Calculated properties

| Crystal | Symmetry | System | Theory | Remark | Result | observed |
|---|---|---|---|---|---|---|
| Ga2MgN4Sn | Pmm2, orthorhombic | - | r2SCAN meta-GGA | - | CBM effective mass 0.14 m0 | - |
| Ca3F18GeSn2 | R32, rhombohedral | constrained to the Sr3Sn2GeF18 lattice | GW (G₀W₀@r2SCAN) | - | absorption edge at α = 10 μm⁻¹ 10.64 eV; reflectivity R(λ = 589 nm) 1.912 %; index of refraction n for 589 nm light 1.321; imaginary part of the refractive index at 589 nm 0.000; index of refraction n for 193 nm light 1.363; imaginary part of the refractive index at 193 nm 0.000 | - |
| AsAu5S4 | P-1, triclinic | - | r2SCAN meta-GGA | - | formation enthalpy 0.02 eV per atom | - |
| CoGaNiTa | F-43m, cubic | constrained to the TaCoNiAl lattice | BLYP | - | magnetization M 0.13 μB per atom | - |
| BGa4P5 | R3m, rhombohedral | at a pressure of 3 GPa | GGA-PBEsol | - | CBM effective mass 0.25 m0 | - |
| alpha-MnO4S | - | under biaxial strain of -1.2% in the (001) plane | PET-OMat-S (machine-learned potential) | - | cell volume per atom 12.5 Å³/atom | unstrained MnO4S (Cmcm): volume 12.09 Å³/atom (diffraction) |
| Mo2NbSe2Te4 | P3m1, trigonal | - | r2SCAN+rVV10 | - | calculated density 6.957 g/cm^3; average nearest-neighbor distance 2.684 Å; lattice constant a 3.517 Å; lattice parameter c 21.24 Å; avg. NN distance at the Nb site (6 neighbors) 2.614 Å | - |
| InSc2Te | P6_3/mmc, hexagonal | constrained to the Sc2InSe lattice | GGA-PBEsol | - | bulk modulus K 104 GPa | - |
| LaRuVSi2 | I-4m2 | - | GGA-PBEsol | - | bulk modulus K 132 GPa | - |
| RuF2I2 | Cmmm | - | PBEsol+DMFT | not the ground state | maximum long-time d-shell magnetic moment in the paramagnetic phase 0.711 μB; maximum short-time (τ = 0) d-shell moment 1.602 μB; quasi-particle mass in units of the bare band mass 1.726 | - |
| FeHf3 | Cmcm, orthorhombic | under biaxial strain of +3% in the (001) plane | r2SCAN meta-GGA | - | first-shell Hf bond distance (max.) 2.661 Å; strain along the (001) plane normal -3.264 % | - |
| MoO8RuW | Cm, monoclinic | (100) in-plane biaxial strain of +1.5%, no out-of-plane cell relaxation | DFT-LDA | - | density of states within about 0.4 eV of the Fermi energy 0.246 states/eV per atom | - |